| formula | symmetry | case | functional | remark | result | experiment |
|---|---|---|---|---|---|---|
| barium strontium cobalt germanide BaSrCoGe | Pm | 2/2 superlattice | HSE | - | theoretical band gap 0.00 eV | - |
| palladium platinum silicide PdPtSi | P4/nmm | 1/1 superlattice | r²SCAN | - | density 11.82 g/cm³; mean distance to the nearest neighbour 2.467 Å; lattice constant a 3.950 Å; lattice constant c 5.934 Å; mean distance from Pt to its 10 nearest neighbours 2.695 Å; mean distance from Pd to its 10 nearest neighbours 2.702 Å | - |
| LaSc$_{3}$As$_{2}$P$_{2}$ | Cmm2 | 2/2 superlattice | HSE | doubtful: it includes the strain energy of another functional's geometry | formation energy -1.61 eV/atom | - |
| Rh-Pt-Ga compound RhPt$_{2}$Ga$_{2}$ | Cmmm | - | r²SCAN | - | density of states within about 0.4 eV of the Fermi level 0.289 states/eV per atom | - |
| ordered Hf$_{0.5}$Zr$_{0.5}$CuGa | P-6m2 | 2/2 superlattice | LDA | - | volume 15.5 Å³/atom | - |
| molybdenum carbide Mo$_{2}$C | P-3m1 | - | r²SCAN | - | density of states within about 0.4 eV of the Fermi level 0.506 states/eV per atom; shear modulus (Hill average) 151.3 GPa; Young's modulus (Hill average) 385.3 GPa; elastic constant C11 498.0 GPa; elastic constant C12 138.4 GPa; elastic constant C13 196.4 GPa | Mo2C (Pbcn): shear modulus = 139 GPa (ultrasonic pulse-echo); Mo2C (β, hcp, P63/mmc): Young's modulus = 533 GPa |
| magnesium hafnium niobium carbide MgHfNbC | P2/c | 2/2 superlattice | r²SCAN | - | formation energy -0.46 eV/atom | - |
| V-Cr-W compound VCrW$_{6}$ | Pmmm | 1/1 superlattice | r²SCAN | - | mean distance from Cr to its 8 nearest neighbours 2.679 Å | - |